Calculated properties

| Formula | Space group | Theory | Result | experimental value |
|---|---|---|---|---|
| Li₃CaVN₃ | R-3, No. 148 | r²SCAN+rVV10 | heat of formation -1.07 eV atom⁻¹ | - |
| ZrCuGe | Pnma | PBE | crystallographic density Dx 7.68 g/cm3; decomposition energy ΔEd (compound minus competing phases) -52 meV atom⁻¹; E_coh 5.08 eV atom⁻¹; DOS at the Fermi level 0.45 per eV per atom | - |
| Mn2PtO6 | P42/mnm | r²SCAN | crystallographic density Dx 7.61 g/cm3; decomposition energy ΔEd (compound minus competing phases) 5 meV atom⁻¹; E_coh 4.78 eV atom⁻¹ | - |
| BaYMn₂O₅ | P4/mmm, No. 123 | r²SCAN | magnetic moment per atom 0.00 μB per atom | BaYMn2O5 (P4/nmm): saturation moment per atom = 0.1056 μB (powder, magnetization) |
| Li3AgO2 | Iba2 | r²SCAN | magnetic moment per atom 0.00 μB per atom | - |
| Fe₂GeO₅ | P1, No. 1 | r²SCAN+U | noncollinear stabilization energy relative to the most stable collinear configuration 0.0 meV per magnetic atom; noncollinear stabilization energy with the crystal structure held fixed 0.0 meV per magnetic atom; stabilisation energy of non-coplanar magnetic order with respect to the lowest-energy planar or collinear order 0.0 meV per magnetic atom; energy gain ΔE of the lowest spin order identified, collinear or noncollinear, vs. the candidate's own order 0.0 meV per magnetic atom; net magnetic moment per magnetic atom with unconstrained spin directions 2.50 μB; net magnetization μ₀M with unconstrained spin directions 0.72 T | - |
| FeIrSbO₆ | P-42₁m, No. 113 | r²SCAN | V/N 10.9 Å³/atom | - |
| Li₂BaSi | Pmmn, No. 59 | r²SCAN | heat of formation -0.34 eV atom⁻¹ | - |
| Fe₅O₅(OH)₃ | Cm, No. 8 | r²SCAN | V/N 9.5 Å³/atom | - |
| Mn2SeS | Cmc21 | r²SCAN+rVV10 | calculated smallest direct gap 1.92 eV | - |
| LiMgVO₄ | I-4, No. 82 | r²SCAN+D3 | V/N 12.7 Å³/atom | LiMgVO4 (Cmcm): volume = 10.80 Å³/atom (293 K, diffraction) |
| LiH₆AsO₆ | P31c, No. 159 | PBEsol | V/N 7.2 Å³/atom | - |
| YOsIrB₂ | Fdd2, No. 43 | r²SCAN | magnetic moment per atom 0.00 μB per atom | - |
| MnFe₂Se₄ | I-42m, No. 121 | HSE06 | calculated smallest direct gap 1.69 eV | - |
| RbAgCu₂I₄ | P2, No. 3 | r²SCAN+rVV10 | heat of formation -0.55 eV atom⁻¹ | - |
| Ho₃Mg₃PdIn₂H₃ | P-62m, No. 189 | r²SCAN | heat of formation -0.52 eV atom⁻¹ | - |
| RbAlW₂O₈ | P-3m1, No. 164 | PBE0 | calculated smallest direct gap 7.19 eV; crystallographic density Dx 4.84 g/cm3 | - |
| RbSr₂Tl | Fm-3m, No. 225 | HSE06 | calculated smallest direct gap 0.14 eV | - |
| GdRhIn₂ | Cmcm, No. 63 | r²SCAN | V/N 21.9 Å³/atom | - |
| K₃Sb | P6₃/m, No. 176 | PBE | V/N 52.7 Å³/atom | K3Sb (Fm-3m): volume = 38.29 Å³/atom (diffraction) |
| Li₄CdWN₄ | I-42m, No. 121 | r²SCAN+rVV10 | V/N 10.9 Å³/atom | - |
| Cu₂TiCl₆ | P-3, No. 147 | HSE06 | calculated energy band gap 1.88 eV | - |
| PdPt₂Cl₆ | P-1, No. 2 | HSE06 | calculated energy band gap 1.77 eV | - |
| KBaVS₄ | I-4, No. 82 | PBE | magnetic moment per atom 0.00 μB per atom | - |